According to r2SCAN+rVV10, CsRb₂K₂Br₅ [C2/m, #12] has a formation energy of -1.9 eV per atom.

According to r2SCAN+rVV10, zincblende BeSe [F4̄3m, #216] has a calculated energy band gap of 3.0 eV. In the lab, it shows a band gap of 4.0 eV.

According to r2SCAN+rVV10, GaVF₆ [R3̄, #148] has a formation energy of -3.1 eV per atom.

At the PBE level, AlSb shows a V/N of 30 Å^3/atom. Experiment gives it a volume of 28.86 Å³/atom (diffraction).

At the r2SCAN level, Pb₂AuReO₆ [P1̄, #2] shows a net magnetization of 0.0 μ_B/atom.

According to r2SCAN+U, Ca₃MnO₄ [C2/m, #12] has a net magnetization of 0.0 μ_B/atom.

At the r2SCAN+rVV10 level, Cs2NaTaTe4 [C2] shows a net magnetization of 0.0 μ_B/atom.

At the r2SCAN+rVV10 level, RbBiTi₂O₆ [Imm2, #44] shows a net magnetization of 0.0 μ_B/atom.

At the HSE06 level, Cs5AuP2 [R-3m] shows a HSE06 bulk modulus of 17 GPa, a G_HSE06 of 6 GPa and an E (HSE06) of 16 GPa.

At the r2SCAN level, ZnTe shows a density of 5.60 g cm⁻³ and an E_hull (compound itself excluded from the hull) of -403 meV per atom. In the lab, it shows a density of 5.51 g/cm³ (cubic, 298 K).

At the HSE06 level, KRhF₆ [R3̄, #148] shows a calculated smallest valence-to-conduction band separation at the same k-point of 2.09 eV.

According to r2SCAN, CuNpF₆ [I4/m, #87] has a net magnetization of 0.1 μ_B/atom.

At the r2SCAN level, LaMn₄Al₈ [I4/mmm, #139] shows a net magnetization of 0.0 μ_B/atom.

According to r2SCAN, spinel CdGa₂O₄ [Fd3̄m, #227] has a formation energy of -1.9 eV per atom. As measured, it has a formation enthalpy of -1356 kJ/mol (298 K, Kubaschewski's thermochemical tables).

According to r2SCAN, Am₂O₂(CN₂) [P3̄m1, #164] has a formation energy of -1.9 eV per atom.

At the r2SCAN level, Y₃CI₃ [C2/m, #12] shows a formation energy of -1.2 eV per atom.

According to r2SCAN, IrBC3N3 [C2/m] (no spin) has a calculated smallest valence-to-conduction band separation at the same k-point of 0.61 eV.

According to PBE, Ba₃Al₂Si₃ [P6̄2m, #189] has a net magnetization of 0.0 μ_B/atom.

According to r2SCAN+rVV10, TlAlI₄ [I4̄, #82] has a density of 4.99 g cm⁻³, an E_hull (compound itself excluded from the hull) of 36 meV per atom and an atomization energy per atom of 2.73 eV per atom.

According to r2SCAN, Ca₂Co₃Fe₂O₁₀ [P1, #1] has a calculated smallest valence-to-conduction band separation at the same k-point of 0.84 eV.

According to r2SCAN+U, MnAs₂O₆ [P4₂/mnm, #136] has a density of 5.59 g cm⁻³, an E_hull (compound itself excluded from the hull) of 189 meV per atom and a total DOS at the Fermi energy of 0.15 per eV per atom.

At the PBE level, titanite-type CaGe₂O₅ [C2/c, #15] shows a formation energy of -2.0 eV per atom.

At the r2SCAN level, Gd₄CO₄ [R3̄m, #166] shows a net magnetization of 0.0 μ_B/atom.

At the r2SCAN level, YTe [P6₃/mmc, #194] shows a density of 6.05 g cm⁻³, an atomization energy per atom of 4.73 eV per atom and a total DOS at the Fermi energy of 0.62 per eV per atom.

At the PBE level, Hf₇O₁₁N₂ [P1, #1] shows a V/N of 12 Å^3/atom.

According to HSE06, BaMnF4 [Cmc21] has a calculated smallest valence-to-conduction band separation at the same k-point of 5.26 eV.

According to r2SCAN+U, SrVF₄ [Cmc2₁, #36] has a net magnetization of 0.0 μ_B/atom.

According to PBEsol+DMFT at 600 K with a fixed double counting, YTa₄Fe₈ [P6/mmm, #191] (double counting: fixed, kelvin: 600) has a magnetic-ion contribution to the states at the poorer edge of the DMFT gap (0 if there is no gap or a wide band sets it) of 0.0 %.

At the r2SCAN level, BaReO₃Cl₃ [P2₁, #4] shows a V/N of 23 Å^3/atom.

According to r2SCAN, SrPdB₂O₅ [P1, #1] has a bulk modulus B_0 of 53 GPa.

According to r2SCAN, ThUN2 [R-3m] has a density of 12.98 g cm⁻³, an E_hull (compound itself excluded from the hull) of 12 meV per atom, an atomization energy per atom of 6.86 eV per atom and a total DOS at the Fermi energy of 0.47 per eV per atom.

At the r2SCAN+U+rVV10 level, NaVMoCl₆ [P312, #149] shows a formation energy of -1.6 eV per atom.